{"compound": "Eu₆AgIn", "space_group": "P6̄m2, #187", "method": "GGA-PBEsol", "unit cell dimension a [angstrom]": 7.076, "unit-cell parameter c [angstrom]": 5.626, "crystal density [g cm⁻³]": 7.723, "mean NN distance [angstrom]": 3.397}
{"compound": "rhombohedral Sb", "method": "GGA-PBE", "unit cell dimension a [angstrom]": 4.376, "unit-cell parameter c [angstrom]": 11.53, "crystal density [g cm⁻³]": 6.346, "mean NN distance [angstrom]": 2.950, "observed": "a = 4.308 Å (grey, rhombohedral), density = 6.6 g/cm³ (293 K)"}
{"compound": "ordered Cd₀.₇₅Zn₀.₂₅S₀.₇₅Se₀.₂₅", "space_group": "Pm, #6", "method": "r²SCAN", "unit cell dimension a [angstrom]": 6.720, "b-axis length [angstrom]": 4.120, "unit-cell parameter c [angstrom]": 7.143, "crystal density [g cm⁻³]": 4.851, "mean NN distance [angstrom]": 2.455, "lattice angle β of the conventional cell [degrees]": 90.20}
{"compound": "MnBi₂P₂I₂", "space_group": "R3̄m, #166", "system": "-1.5% (0001) biaxial strain", "method": "rev-vdW-DF2", "unit cell dimension a [angstrom]": 3.987, "unit-cell parameter c [angstrom]": 41.36, "crystal density [g cm⁻³]": 6.899, "mean NN distance [angstrom]": 2.871, "shortest P nearest-neighbour distance [angstrom]": 2.661, "d_max from P to its first coordination shell [angstrom]": 2.824}
{"compound": "ordered W₀.₅Mo₀.₅B₂", "space_group": "P3̄m1, #164", "system": "+1.2% (0001) biaxial strain", "method": "GGA-PBEsol", "unit cell dimension a [angstrom]": 3.038, "unit-cell parameter c [angstrom]": 27.68, "crystal density [g cm⁻³]": 9.699, "mean NN distance [angstrom]": 1.946, "shortest B nearest-neighbour distance [angstrom]": 1.754, "d_max from B to its first coordination shell [angstrom]": 1.873}
{"compound": "AgLiH2O2", "space_group": "Pm", "method": "GGA-PBEsol", "unit cell dimension a [angstrom]": 3.536, "b-axis length [angstrom]": 3.263, "unit-cell parameter c [angstrom]": 5.317, "crystal density [g cm⁻³]": 4.052, "mean NN distance [angstrom]": 1.361, "lattice angle β of the conventional cell [degrees]": 96.14}
{"compound": "GeSi3C6", "space_group": "R3m", "system": "at 1 GPa", "method": "rev-vdW-DF2", "unit cell dimension a [angstrom]": 2.810, "unit-cell parameter c [angstrom]": 44.19, "crystal density [g cm⁻³]": 3.773, "mean NN distance [angstrom]": 1.742, "shortest Si nearest-neighbour distance [angstrom]": 1.816, "d_max from Si to its first coordination shell [angstrom]": 2.381}
{"compound": "Fe₂Pt₃Ni₃", "space_group": "P4̄m2, #115", "system": "-2% (001) biaxial strain", "method": "GGA-PBEsol", "unit cell dimension a [angstrom]": 3.603, "unit-cell parameter c [angstrom]": 7.610, "crystal density [g cm⁻³]": 14.67, "mean NN distance [angstrom]": 2.548, "shortest Pt nearest-neighbour distance [angstrom]": 2.548, "d_max from Pt to its first coordination shell [angstrom]": 2.686}
{"compound": "TlInAsBr", "space_group": "Fmmm, #69", "method": "GGA-PBEsol", "unit cell dimension a [angstrom]": 7.053, "b-axis length [angstrom]": 10.83, "unit-cell parameter c [angstrom]": 11.64, "crystal density [g cm⁻³]": 7.082, "mean NN distance [angstrom]": 2.847, "shortest As nearest-neighbour distance [angstrom]": 2.648}
{"compound": "CoPt₃Cu₂", "space_group": "P3m1, #156", "system": "-3% (112̄0) biaxial strain", "method": "GGA-PBEsol", "unit cell dimension a [angstrom]": 2.641, "unit-cell parameter c [angstrom]": 12.46, "crystal density [g cm⁻³]": 16.54, "mean NN distance [angstrom]": 2.503, "shortest Co nearest-neighbour distance [angstrom]": 2.421, "d_max from Co to its first coordination shell [angstrom]": 2.760}
{"compound": "ordered Hf₀.₅Zr₀.₅O₂", "space_group": "P4̄m2, #115", "system": "external pressure of 6 GPa", "method": "GGA-PBE", "unit cell dimension a [angstrom]": 3.576, "unit-cell parameter c [angstrom]": 5.168, "crystal density [g cm⁻³]": 8.383, "mean NN distance [angstrom]": 2.070, "shortest O nearest-neighbour distance [angstrom]": 2.065, "d_max from O to its first coordination shell [angstrom]": 2.075}
{"compound": "α-TeO₂", "space_group": "P4₁2₁2, #92", "method": "GGA-PBEsol", "unit cell dimension a [angstrom]": 4.822, "unit-cell parameter c [angstrom]": 7.448, "crystal density [g cm⁻³]": 6.122, "mean NN distance [angstrom]": 1.918, "shortest O nearest-neighbour distance [angstrom]": 1.918, "d_max from O to its first coordination shell [angstrom]": 2.132, "observed": "a = 4.812, c = 7.615 Å (tetragonal, powder, XRD Rietveld refinement), density = 6 g/cm³ (α (paratellurite), single crystal)"}
{"compound": "ScAgF₄", "space_group": "R3̄m, #166", "method": "GGA-PBE", "unit cell dimension a [angstrom]": 3.782, "unit-cell parameter c [angstrom]": 19.86, "crystal density [g cm⁻³]": 4.635, "mean NN distance [angstrom]": 2.173}
{"compound": "Li2GaAlO4", "space_group": "C2/m", "method": "GGA-PBE", "unit cell dimension a [angstrom]": 9.796, "b-axis length [angstrom]": 2.885, "unit-cell parameter c [angstrom]": 5.015, "crystal density [g cm⁻³]": 4.150, "mean NN distance [angstrom]": 1.993, "lattice angle β of the conventional cell [degrees]": 99.67}
{"compound": "TlAlAs₂", "space_group": "P4/mmm, #123", "system": "external pressure of 3 GPa", "method": "GGA-PBEsol", "unit cell dimension a [angstrom]": 3.463, "unit-cell parameter c [angstrom]": 6.735, "crystal density [g cm⁻³]": 7.836, "mean NN distance [angstrom]": 2.759, "shortest Al nearest-neighbour distance [angstrom]": 2.756, "d_max from Al to its first coordination shell [angstrom]": 2.756}
{"compound": "Ge3Si7", "space_group": "Cm", "system": "-2.4% uniaxial strain along [010]", "method": "GGA-PBE", "unit cell dimension a [angstrom]": 20.45, "b-axis length [angstrom]": 3.838, "unit-cell parameter c [angstrom]": 5.596, "crystal density [g cm⁻³]": 3.259, "mean NN distance [angstrom]": 2.378, "shortest Ge nearest-neighbour distance [angstrom]": 2.403}
{"compound": "ordered Zr₀.₅Ti₀.₅Si", "space_group": "Pmc2₁, #26", "system": "uniaxial [001] strain of +0.5%", "method": "GGA-PBEsol", "unit cell dimension a [angstrom]": 3.694, "b-axis length [angstrom]": 5.134, "unit-cell parameter c [angstrom]": 6.774, "crystal density [g cm⁻³]": 5.049, "mean NN distance [angstrom]": 2.529, "shortest Si nearest-neighbour distance [angstrom]": 2.419}
{"compound": "ordered InP₀.₅As₀.₅", "space_group": "R3m, #160", "method": "GGA-PBEsol", "unit cell dimension a [angstrom]": 4.231, "unit-cell parameter c [angstrom]": 41.48, "crystal density [g cm⁻³]": 5.198, "mean NN distance [angstrom]": 2.576, "shortest In nearest-neighbour distance [angstrom]": 2.548, "d_max from In to its first coordination shell [angstrom]": 2.634}
{"compound": "TiTaNb₂Co₄", "space_group": "Amm2, #38", "method": "GGA-PBEsol", "unit cell dimension a [angstrom]": 4.145, "b-axis length [angstrom]": 6.536, "unit-cell parameter c [angstrom]": 7.888, "crystal density [g cm⁻³]": 10.11, "mean NN distance [angstrom]": 2.522, "shortest Ti nearest-neighbour distance [angstrom]": 2.501}
{"compound": "ordered Ba₀.₅Ca₀.₅ZrO₃", "space_group": "P4/mmm, #123", "method": "GGA-PBE", "unit cell dimension a [angstrom]": 4.187, "unit-cell parameter c [angstrom]": 8.370, "crystal density [g cm⁻³]": 5.159, "mean NN distance [angstrom]": 2.250, "shortest O nearest-neighbour distance [angstrom]": 2.044, "d_max from O to its first coordination shell [angstrom]": 2.141}
{"compound": "BiRuO₃", "space_group": "R3c, #161", "system": "uniaxial [0001] strain of -0.75%", "method": "GGA-PBE", "unit cell dimension a [angstrom]": 5.805, "unit-cell parameter c [angstrom]": 12.64, "crystal density [g cm⁻³]": 9.667, "mean NN distance [angstrom]": 2.128, "shortest O nearest-neighbour distance [angstrom]": 2.065, "d_max from O to its first coordination shell [angstrom]": 2.079}
{"compound": "GdNi5", "space_group": "P6/mmm", "system": "+3% uniaxial strain along [11-20]", "method": "GGA-PBEsol", "unit cell dimension a [angstrom]": 4.822, "unit-cell parameter c [angstrom]": 3.876, "crystal density [g cm⁻³]": 9.402, "mean NN distance [angstrom]": 2.449, "shortest Ni nearest-neighbour distance [angstrom]": 2.372, "d_max from Ni to its first coordination shell [angstrom]": 2.485, "observed": "unstrained GdNi5 (CaCu5 type, P6/mmm): density = 9.07 g/cm³ (X-ray density from lattice constants); unstrained GdNi5 (P6/mmm): a = 4.909, c = 3.965 Å (diffraction)"}
{"compound": "HfO₂", "space_group": "P4₂/nmc, #137", "system": "external pressure of 8 GPa", "method": "GGA-PBEsol", "unit cell dimension a [angstrom]": 3.518, "unit-cell parameter c [angstrom]": 5.045, "crystal density [g cm⁻³]": 11.19, "mean NN distance [angstrom]": 2.055, "shortest O nearest-neighbour distance [angstrom]": 2.055, "d_max from O to its first coordination shell [angstrom]": 2.055, "observed": "HfO2 (phase not stated) at ambient pressure: density = 10.108 g/cm³ (X-ray diffraction)"}
{"compound": "LaSi2NbO8", "space_group": "I-4m2", "system": "+0.75% biaxial strain in the (001) plane", "method": "GGA-PBE", "unit cell dimension a [angstrom]": 6.998, "unit-cell parameter c [angstrom]": 6.006, "crystal density [g cm⁻³]": 4.696, "mean NN distance [angstrom]": 1.758, "shortest La nearest-neighbour distance [angstrom]": 2.366, "d_max from La to its first coordination shell [angstrom]": 2.464}